DFT results

When hcp Al (space group P6<sub>3</sub>/mmc) (-1.6% [0001] uniaxial strain) is calculated with HISS (remark: without LO-TO splitting), the highest Γ-point phonon frequency is 333 cm^-1. When CaMgPH (space group R-3m) (+2% biaxial strain parallel to (11-20), zero out-of-plane strain) is calculated with r2SCAN (remark: without LO-TO splitting), the highest Γ-point phonon frequency is 1151 cm^-1. When TaAu<sub>2</sub> (space group I4/mmm) is calculated with LDA (remark: without LO-TO splitting), the highest Γ-point phonon frequency is 155 cm^-1. When SrB<sub>2</sub>C<sub>2</sub> (space group P4/mbm) is calculated with PBEsol (remark: without LO-TO splitting), the highest Γ-point phonon frequency is 1261 cm^-1. We ran rigid-ion Morse (force field) on ordered Sr<sub>0.2</sub>Ca<sub>0.8</sub>O (space group C2/m) (remark: without LO-TO splitting) and found that its highest Γ-point phonon frequency is 531 cm^-1. We ran r2SCAN on ZrZnNi<sub>4</sub> (space group F-43m) (at 2.5 GPa) (remark: without LO-TO splitting) and found that its highest Γ-point phonon frequency is 396 cm^-1. We ran MACE-MPA-0 (machine-learned potential) on Ta<sub>5</sub>Pt (space group Cmmm) (remark: without LO-TO splitting) and found that its highest Γ-point phonon frequency is 159 cm^-1. When Pt<sub>4</sub>Sn (space group I4/m) is calculated with r2SCAN (remark: without LO-TO splitting), the highest Γ-point phonon frequency is 153 cm^-1. We ran PBEsol on LiBa2CuP2 (space group P-6m2) (remark: without LO-TO splitting) and found that its highest Γ-point phonon frequency is 428 cm^-1. When NiAs-type BaO is calculated with PBEsol (remark: without LO-TO splitting), the highest Γ-point phonon frequency is 428 cm^-1. When BaO (Fm-3m) is measured, the highest zone-centre phonon is 146 cm⁻¹ (infrared TO mode). We ran PBEsol on Cu<sub>2</sub>HgZrSe<sub>2</sub>Te<sub>2</sub> (space group Fmm2) (remark: without LO-TO splitting) and found that its highest Γ-point phonon frequency is 258 cm^-1. When Y<sub>2</sub>CoPtB (space group P4/mmm) (+3% biaxial strain parallel to (110), zero out-of-plane strain) is calculated with PBEsol (remark: without LO-TO splitting), the highest Γ-point phonon frequency is 666 cm^-1.